DFT results

Q: What does PBE0@PBE give for LaYAl2O6 [R32] (-0.75% biaxial strain in the (10-10) plane)?
A: The theoretical smallest direct gap is 7.396 eV.

Task: estimate the GGA-PBEsol result for hcp Ru [#194] (under biaxial strain of +1% in the (0001) plane) (remark: without LO-TO splitting).
Answer: top optical phonon 269 cm⁻¹

Q: What does LDA give for BaBi2Mg2 [#164]?
A: The shear modulus (Hill average) is 24.75 GPa, the Young's modulus (Hill average) is 61.54 GPa, the elastic constant C11 is 73.95 GPa, the elastic constant C12 is 24.23 GPa and the elastic constant C13 is 24.47 GPa.

Task: estimate the PET-OMat-S (machine-learned potential) result for B3BaLiS6 [#9] (under biaxial strain of +2% in the (001) plane).
Answer: volume 23.8 Å³ per atom
Experimentally, unstrained B3BaLiS6 (Cc) has a volume of 22.00 Å³/atom (diffraction).

Task: estimate the optB88-vdW result for GaAlN2 [P3m1] (remark: without LO-TO splitting).
Answer: top optical phonon 691 cm⁻¹

Q: What does SevenNet-0 (machine-learned potential) give for O4SiSn [#173]?
A: The energy of formation is -2.08 eV per atom.

Task: estimate the GGA-PBE result for YScO3 [P63/mmc] (-1.2% biaxial strain in the (10-10) plane).
Answer: energy relative to the unstrained cell 3.046 meV/atom and mean in-plane stress, positive in tension -2.878 GPa

Task: estimate the GGA-PBE result for As2GaIn2Sb [#164] (under biaxial strain of -0.8% in the (0001) plane).
Answer: lowest optical phonon at the zone centre (negative if imaginary) 52.47 cm⁻¹

Task: estimate the SevenNet-l3i5 (machine-learned potential) result for F3Li2Na [#139].
Answer: energy of formation -2.85 eV per atom

Q: What does GGA-PBEsol give for AlGa5P6 [#8] (under biaxial strain of +4.5% in the (001) plane)?
A: The longest distance from Ga to its first shell of neighbours is 2.423 Å and the strain normal to the (001) plane is -3.314 %.

Q: What does GGA-PBEsol give for Pb4Se5Sn [#139] (under biaxial strain of +1.2% in the (001) plane)?
A: The energy relative to the unstrained cell is 3.477 meV/atom and the mean in-plane stress, positive in tension is 1.645 GPa.

Q: What does PET-OMAD-S (machine-learned potential) give for WTiAl10 [P312]?
A: The volume is 15.4 Å³ per atom.

Q: What does LDA give for N3Sc2Y [#164]?
A: The density of states within about 0.2 eV of the Fermi level is 0.028 states/eV per atom.

Q: What does GGA-PBEsol give for CrMoN2 [#194] (remark: doubtful)?
A: The energy of formation is -0.66 eV per atom.

Task: estimate the LAK result for cubic O3Re.
Answer: density of states within about 0.2 eV of the Fermi level 0.227 states/eV per atom and mean Fermi velocity 8.489 10⁵ m/s

Q: What does MACE-MPA-0 (machine-learned potential) give for HfN6Nb2Ta3 [#156]?
A: The energy of formation is -1.09 eV per atom.

Q: What does GGA-PBE give for GeNiPt3Si3 [#6] (+2% strain applied along the [100] axis)?
A: The density of states within about 0.2 eV of the Fermi level is 0.276 states/eV per atom.

Task: estimate the GGA-PBEsol result for ZnCo2S4 [Fd-3m] (-1.2% biaxial strain in the (110) plane) (remark: doubtful).
Answer: mean electron mass 0.58 electron masses

Task: estimate the GGA-PBEsol result for BaO6SrZr2 [#38] (+1.12% shear deformation between [100] and [010]).
Answer: theoretical band gap 3.18 eV

Q: What does GGA-PBE give for MoFeCo2P2 [P-62m] (+2% uniaxial strain along [0001])?
A: The mean transverse strain is -0.536 %.

Q: What does r²SCAN give for AlAs4Ga3 [#38] (under 8 GPa pressure) (remark: without LO-TO splitting)?
A: The top optical phonon is 408 cm⁻¹.

Q: What does HSE06+D3(BJ) give for Y2TaPO8 [Cm]?
A: The theoretical band gap is 4.31 eV.

Task: estimate the GGA-PBEsol result for CdS [#186] (under biaxial strain of +1.5% in the (10-10) plane).
Answer: lattice constant c 27.32 Å, density 4.774 g/cm³, mean distance to the nearest neighbour 2.533 Å, shortest distance from Cd to its first shell of neighbours 2.532 Å, longest distance from Cd to its first shell of neighbours 2.542 Å and strain normal to the (10-10) plane -1.671 %
When unstrained CdS (wurtzite, zincblende) is measured, the density is 4.82 g/cm³ (300 K).

Q: What does LDA give for a sheet of SnS (+1.5% biaxial strain in its plane)?
A: The energy relative to the unstrained cell is 2.895 meV/atom and the mean in-plane stress, positive in tension is 0.775 N/m.